compound & space group & case & method & remark & result & lab value \\
\hline
lime (CaO) & - & -0.8% uniaxial strain along [110] & r2SCAN+D3(BJ) & - & average volume per atom 14 Å3/atom & unstrained CaO (Fm-3m): volume 13.97 Å³/atom (293 K, diffraction) \\
Co3Mn & Pm-3m, No. 221 & - & LAK & - & E_f -0.1 eV/atom & - \\
AlPd2ScSr & I-4m2, No. 119 & - & hybrid DFT (HSE06) & without LO-TO splitting & highest optical phonon frequency at Γ 281 cm⁻¹ & - \\
ZrCl4 & I-42m & - & HISS & - & theoretical minimum direct energy gap 6.616 eV & - \\
Ba2Bi2S5 & C2/m, No. 12 & - & DFT (PBEsol) & - & Hill shear modulus 19.27 GPa; modulus of elasticity (Hill average) 51.45 GPa; ν (Hill average) 0.335; polycrystalline P-wave velocity 3.807 km s⁻¹; polycrystalline transverse sound velocity 1.896 km s⁻¹; θ_D from the mean sound velocity 205.3 K & - \\
BaN2V & P4/nmm, No. 129 & - & SevenNet-0 (machine-learned potential) & without LO-TO splitting & highest optical phonon frequency at Γ 700 cm⁻¹ & - \\
CaPt3Sc2 & P4/mmm, No. 123 & - & AM05 & - & DOS within ~0.2 eV of E_F 0.540 states/eV per atom & - \\
Heusler Co2FeGa & - & - & DFT (PBEsol) & - & DOS within ~0.2 eV of E_F 0.288 states/eV per atom; average electron speed at the Fermi level 5.896 10⁵ m/s; spin polarisation of the electronic states near the Fermi level 51.62 %; largest local magnetic moment (spin contribution) 2.764 Bohr magnetons & - \\
Fe2MnNi & R-3m, No. 166 & - & DFT (PBEsol) & doubtful & polycrystalline P-wave velocity 6.659 km s⁻¹; polycrystalline transverse sound velocity 3.873 km s⁻¹; θ_D from the mean sound velocity 587.8 K & - \\
GeSi3VW & Amm2, No. 38 & - & hybrid DFT (HSE06) & - & theoretical electronic band gap 0.0 eV & - \\
Co3Fe2Mn & P4/mmm, No. 123 & +2.4% biaxial strain in the (110) plane & BLYP & - & net spin moment 2.3 μB/atom & - \\
CMgN2 & R-3m, No. 166 & +2% uniaxial strain along [0001] & HSE06+BSE & - & lowest direct exciton binding energy 1.759 eV; lowest optically allowed excitonic transition energy 5.412 eV; refractive index at λ = 589 nm from the Bethe–Salpeter equation 1.923 & - \\
AgAlSiTe4 & I-4, No. 82 & - & DSH & - & theoretical minimum direct energy gap 2.472 eV & - \\
RhSn2 & Fm-3m, No. 225 & - & DFT (r2SCAN) & - & density 8.844 g cm⁻³; average nearest-neighbor distance 2.748 Å; cell length a 6.346 Å; ⟨d_NN⟩ (Rh site, 8-fold coordination) 2.748 Å & RhSn2 (CoGe2 type): density 9.39 g/cm³ (low-temperature form) \\
Hg3ZnSe4 & R3m & -1% biaxial strain in the (11-20) plane & DFT (r2SCAN) & - & average volume per atom 28 Å3/atom & - \\
Ag8Ca2HgZn & P-6m2, No. 187 & - & PET-MAD-S 1.6 (machine-learned potential) & - & C44 23.67 GPa; ν (Hill average) 0.328; polycrystalline P-wave velocity 3.541 km s⁻¹; polycrystalline transverse sound velocity 1.794 km s⁻¹; θ_D from the mean sound velocity 217.2 K & - \\